DFT results

r2SCAN+rVV10 run on monoclinic Ca4GdCdTh3Br23 (#6) (remark: the magnetic order is undecided) finished: maximum local magnetic moment = 6.99 μB, volume magnetization μ0M = 0.09 T, lowest energy among non-FM spin configurations, referenced to FM = -1 meV per magnetic atom
DFT (r2SCAN) run on orthorhombic GaAlO3 (#33), (100)-oriented surface finished: E_surf = 1.7 J m-2
r2SCAN+rVV10 run on InPa3O8 (R-3m), (0001) surface (remark: may be polar) finished: E_surf = 1.0 J m-2
DFT (r2SCAN) run on monoclinic Nd8O9Se3 (#11), (11-1)-oriented surface finished: E_surf = 0.8 J m-2
DFT (r2SCAN) run on cubic SnSi15 (#216) finished: average volume per atom = 21 Å^3/atom
r2SCAN+rVV10 run on Al2SiO5 (C2/c) finished: enthalpy of formation = -3.2 eV per atom [measured: Al2SiO5 (phase not stated): formation enthalpy -2590.3 kJ/mol (298 K)]
r2SCAN+rVV10 run on tetragonal Cs2AuH2 (#139), (301)-oriented surface finished: WF = 1.8 eV
DFT (r2SCAN) run on cubic LiTiPd2 (#225), (110)-oriented surface finished: WF = 4.1 eV
DFT (r2SCAN) run on orthorhombic Ba3NTe (#63) (remark: the magnetic order is undecided) finished: maximum local magnetic moment = 0.07 μB, volume magnetization μ0M = 0.05 T, Fermi-level spin polarization magnitude = 38 %
DFT (r2SCAN) run on WCoP (P-62m) (remark: the magnetic order is undecided) finished: magnetic moment = 0.0 μ_B/atom
DFT (r2SCAN) run on orthorhombic Nb3Rh2B4 (#71) finished: bulk modulus = 273 GPa
DFT (r2SCAN) run on cubic BaSrMgMoO6 (#216) finished: bulk modulus = 139 GPa
DFT (r2SCAN) run on orthorhombic KTa2Mo2Si8N16 (#38) finished: calculated density = 4.84 g/cm³, decomposition energy (negative if stable) = -3 meV atom⁻¹, cohesive energy = 6.08 eV per atom, density of states at the Fermi level = 0.12 per eV per atom
DFT (r2SCAN) run on orthorhombic silver metavanadate (#63) finished: average volume per atom = 17 Å^3/atom [measured: AgVO3 (C2/c): volume 14.08 Å³/atom (diffraction)]
hybrid DFT (HSE06) run on orthorhombic CuZn2Si4BN8 (#31) finished: average volume per atom = 9 Å^3/atom
a hybrid's calculation of manganese's light (HSE06 ΔSCF on r2SCAN+U's structure, scaled to measurement) run on monoclinic LuZnBe(PO4)F4 (#8) finished: emission energy Eem of Mn²⁺ = 2 eV
r2SCAN+rVV10 run on cubic Ag3VSe4 (#215) finished: elastic shear modulus = 8 GPa, tensile modulus = 21 GPa
hybrid DFT (HSE06) run on monoclinic Bi3CrGeVO12 (#11) finished: calculated direct band gap = 3.01 eV
DFT (r2SCAN) run on hexagonal CsSc2PaS4 (#187) finished: enthalpy of formation = -1.9 eV per atom
DFT (r2SCAN) run on Tb4Zn13 (Im-3m) finished: enthalpy of formation = -0.3 eV per atom
r2SCAN+rVV10 run on zinc-blende InSb (F-43m) finished: average volume per atom = 35 Å^3/atom [measured: volume 33.85 Å³/atom (diffraction)]
r2SCAN+rVV10 run on tetragonal Y2MgAs2Te (#129), (001)-oriented surface finished: WF = 4.8 eV
DFT (r2SCAN) run on marcasite-type RuAs2 (Pnnm) finished: bulk modulus = 163 GPa
DFT (r2SCAN) run on trigonal PdTi4Te8 (#164) (remark: the magnetic order is undecided) finished: magnetic moment = 0.0 μ_B/atom
DFT (r2SCAN) run on tetragonal Ta5Ge3 (#140) finished: calculated density = 14.12 g/cm³, decomposition energy (negative if stable) = -52 meV atom⁻¹, cohesive energy = 6.85 eV per atom, density of states at the Fermi level = 0.38 per eV per atom
DFT (r2SCAN) run on monoclinic Li6TlSn8Br24 (#5), (130)-oriented surface finished: E_surf = 0.1 J m-2
the study of adsorption in HSE06+D4 (starting from r2SCAN's structures) run on orthorhombic silver(III) oxide (#43), (110)-oriented surface finished: E_ads(H) from HSE06+D4 = -3.46 eV
hybrid DFT (HSE06) run on trigonal Sr6PtTi5O18 (#147) finished: calculated bandgap = 3.2 eV
DFT (r2SCAN) run on cubic Ni7Co2O9 (#225) finished: average volume per atom = 9 Å^3/atom
DFT (r2SCAN) run on cubic AgAsO3 (#227) finished: calculated density = 6.79 g/cm³, decomposition energy (negative if stable) = 67 meV atom⁻¹, cohesive energy = 3.77 eV per atom
r2SCAN+rVV10 run on triclinic NaH2S3 (#1) finished: energy gain upon hole self-trapping = 0.51 eV, STH level depth = 1.35 eV
DFT (r2SCAN) run on monoclinic PtRhO4 (#10) (remark: the magnetic order is undecided) finished: maximum local magnetic moment = 0.38 μB, volume magnetization μ0M = 0.18 T, Fermi-level spin polarization magnitude = 87 %, lowest energy among non-FM spin configurations, referenced to FM = 1 meV per magnetic atom